Formula	Space group	Case	Theory	Result	experiment
cubic BaTiO3	Pm-3m	-	PBE	heat of formation -3.09 eV/atom	BaTiO3 (P4mm): formation enthalpy = -394.8 kcal/mol
Ni₆Au₆Ga₃Al	#187	-	PBE	mean atomic volume 14.5 Å3/atom	-
Hf₃NbN₂	#38	-	PBEsol	heat of formation -1.31 eV/atom	-
InGa₅P₆	#156	-	PET-OMat-S (machine-learned potential)	compression modulus 72 GPa	-
SnSi₃O₈	#5	at a pressure of 10 GPa	PBEsol	hole conductivity effective mass (directional harmonic mean) 2.003 m_0	-
Fe2CoPt	P4mm	-	RPBE	calculated energy band gap 0.00 eV	-
Sn₅Cu₃O₈	#99	under biaxial strain of -2.25% in the (001) plane	PBEsol	near-Fermi-level density of states (DOS, window half-width ≈ 0.4 eV) 0.258 states/eV per atom	-
cubic PbZrO3	Pm-3m	-	PBE	density 7.893 g/cc; average nearest-neighbor distance 2.262 Å; lattice parameter a 4.177 Å; average distance from the Pb site to its 12 nearest neighbors 2.954 Å	density = 7.9826 g/cm³ (cubic perovskite, 520 K, X-ray density from lattice constant), a = 4.16 Å (cubic perovskite, paraelectric, 523 K)
HgTl2C2	P-3m1	-	rev-vdW-DF2	mean atomic volume 18.8 Å3/atom	-
Tl₂CdSnTe₄	#121	+1.5% strain applied along the [110] axis	PBE	lattice parameter a 8.737 Å; lattice constant c 7.293 Å; density 6.863 g/cc; average nearest-neighbor distance 3.034 Å; shortest center-to-vertex distance in the Tl coordination polyhedron 3.646 Å; first-shell Tl bond distance (max.) 3.759 Å	unstrained Tl2CdSnTe4 (I-42m): a = 8.425, c = 7.217 Å (175 K, diffraction)
BaSc₂TiO₆	#44	-	rigid-ion Morse (force field)	softest optical mode frequency at q = 0 (negative if unstable) 121.7 cm-1	-
NaSb	#216	-	PBE+D3	heat of formation 0.64 eV/atom	NaSb (P21/c): formation enthalpy = -66.2 kJ/mol